Simulation summary

HSE06 predicts that Al$_2$Ge$_2$O$_7$ (C2/c, monoclinic) has an atomic volume of 11.5 Å³/atom. When it is measured, the volume is 11.39 Å³/atom (diffraction).
r2SCAN gives Ag4Mo5O17 (P-1) an atomic volume of 13.8 Å³/atom.
r2SCAN gives Lu3MgC (Pm-3m) an atomic volume of 22.5 Å³/atom.
r2SCAN gives Ga$_2$Ca$_3$Ge$_3$O$_{12}$ garnet an atomic volume of 11.5 Å³/atom. As measured, Ga2Ca3Ge3O12 (Ia-3d) has a volume of 11.51 Å³/atom (300 K, diffraction).
r2SCAN+rVV10 predicts that Cu$_5$Pt$_7$ (C2/m, monoclinic) has an atomic volume of 13.7 Å³/atom.
r2SCAN gives CrZn$_3$N$_4$ (Pmn2$_1$, orthorhombic) an atomic volume of 11.3 Å³/atom.
r2SCAN predicts that VBi$_6$O$_{12}$ (R$\bar{3}$, rhombohedral) has an atomic volume of 14.7 Å³/atom.
r2SCAN predicts that ZnY$_4$S$_3$ (R$\bar{3}$m, rhombohedral) has an atomic volume of 22.1 Å³/atom.
r2SCAN predicts that Ir$_4$Cu$_3$O$_{12}$ (Im$\bar{3}$, cubic) has an atomic volume of 10.5 Å³/atom.
r2SCAN gives CdPtHo$_4$ (F$\bar{4}$3m, cubic) an atomic volume of 25.9 Å³/atom.
r2SCAN+D4 gives SiAs$_2$ (Pnma, orthorhombic) an atomic volume of 23.5 Å³/atom. Experiment gives SiAs2 (Pa-3) a volume of 18.21 Å³/atom (diffraction).
r2SCAN gives ZrMoAl (Cmcm) an atomic volume of 17.9 Å³/atom.
revTPSS gives GaPd$_2$Ca (Pnma, orthorhombic) an atomic volume of 18.2 Å³/atom.
r2SCAN+rVV10 predicts that Hf$_2$Ge (I4/mcm, tetragonal) has an atomic volume of 19.0 Å³/atom.
r2SCAN gives SmPd2Ge (Pnma) an atomic volume of 18.7 Å³/atom.
r2SCAN+rVV10 predicts that GaMg$_2$AgSe$_4$ (Pmn2$_1$, orthorhombic) has an atomic volume of 25.3 Å³/atom.
r2SCAN predicts that C$_4$N$_6$ (Cmce, orthorhombic) has an atomic volume of 14.7 Å³/atom. Measurements on it find a volume of 14.21 Å³/atom (150 K, diffraction).
r2SCAN predicts that Pb$_3$CdZr$_5$ (P6$_3$/mcm, hexagonal) has an atomic volume of 22.7 Å³/atom.
PBEsol gives CoGe$_2$ (Cmce, orthorhombic) an atomic volume of 14.0 Å³/atom.
r2SCAN predicts that Ga$_2$Pd (Fm$\bar{3}$m, cubic) has an atomic volume of 17.3 Å³/atom.
r2SCAN+rVV10 gives InSnSb (P3m1) an atomic volume of 34.9 Å³/atom.
r2SCAN predicts that Sc$_4$Ba$_3$O$_9$ (R$\bar{3}$m, rhombohedral) has an atomic volume of 14.4 Å³/atom.
r2SCAN+U+rVV10 gives Fe$_4$Li$_8$O$_{11}$ (P1, triclinic) an atomic volume of 9.1 Å³/atom.
r2SCAN predicts that Sc$_5$Si$_2$S$_2$ (Cmce, orthorhombic) has an atomic volume of 18.1 Å³/atom.